According to r²SCAN, H3NaPt in Cmcm has an E_f of -0.25 eV/atom.

At the r²SCAN+rVV10 level, orthorhombic As2Si shows an E_f of -0.10 eV/atom. Experiment gives it a formation enthalpy of -11.1 kJ/mol, or -0.03835 eV/atom (298 K, direct synthesis drop calorimetry).